At the BEEF-vdW level, AlB2-type CrB2 [P6/mmm] (remark: doubtful) shows an atomic volume of 7.7 Å³/atom. Experimentally, it has a volume of 7.82 Å³/atom (diffraction).
At the r2SCAN meta-GGA level, chromium tin germanide (Cr6SnGe) [P-6m2] (1:1 superlattice) shows an atomic volume of 13.1 Å³/atom.
According to DFT (PBEsol), C11b Cr2Al has an atomic volume of 12.2 Å³/atom.
At the PET-MAD-S 1.6 (machine-learned potential) level, Ca2LiCdGa6 intermetallic [P-4m2] (2:2 superlattice) shows an atomic volume of 20.1 Å³/atom.